Calculated properties

| compound | symmetry | system | functional | remark | result | measured |
|---|---|---|---|---|---|---|
| CdPb$_{6}$Se$_{7}$ | I4/mmm | - | r2SCAN meta-GGA | doubtful | m$_{e}$* 0.21 m0 | - |
| Pt$_{3}$SnTiSe$_{10}$ | P3m1 | at 1.5 gigapascals | DFT-LDA | - | DOS within ~0.4 eV of E$_{F}$ 0.303 states/eV per atom | - |
| Ga$_{2}$In$_{2}$PSb$_{3}$ | P3m1 | - | HSE06 hybrid DFT | - | E$_{form}$ -0.23 eV/atom | - |
| CuInSn | P63mc | - | PET-OMat-S (machine-learned potential) | - | bulk modulus 52 GPa | - |
| Pt$_{2}$Mo | Immm | - | BEEF-vdW | - | calculated electronic band gap 0.00 eV | - |
| chalcopyrite CuBS$_{2}$ | - | (110) in-plane biaxial strain of +3% | DFT-LDA | - | V/N 14.1 Å³/atom | - |
| cubic double perovskite strontium aluminum niobate | - | +1.5% uniaxial deformation along [111] | r2SCAN meta-GGA | - | lowest optical phonon frequency at Γ (imaginary shown as negative) 38.66 cm^-1; average ε$_{∞}$ 4.238; directionally averaged long-wavelength refractive index 2.059; linear birefringence (e-ray index minus o-ray index) 0.010 | - |
| Ag$_{2}$MgGeS$_{4}$ | I$\bar{4}$ | - | r2SCAN meta-GGA | - | static ε$_{r}$ 8.2 | - |
| Sc$_{2}$SbO$_{2}$ | I4/mmm | - | DFT (PBEsol) | without LO-TO splitting | highest Γ-point phonon frequency 599 cm^-1 | - |
| AgKH$_{2}$F$_{4}$ | I422 | - | PET-MAD-S 1.6 (machine-learned potential) | - | lowest optical phonon frequency at Γ (imaginary shown as negative) 53.83 cm^-1 | - |
| AgKO$_{2}$ | C2/c | - | HSEsol+SOC | - | V/N 19.2 Å³/atom | - |
| cubic strontium dichloride | - | - | PBEsol+D3(BJ) | - | V/N 26.6 Å³/atom | volume = 28.30 Å³/atom (diffraction) |